{"formula": "orthorhombic Mo5Al", "sg": "Cmmm", "xc": "DFT-HSE06", "theoretical electronic band gap [eV]": 0.0}
{"formula": "alpha-trisilicon tetranitride", "case": "+3% equibiaxial strain in (11-20)", "experiment": "unstrained Si3N4 (P31c): optical gap = 5.6 eV (powder, diffuse reflectance edge)", "xc": "DFT (LDA)", "theoretical electronic band gap [eV]": 4.5}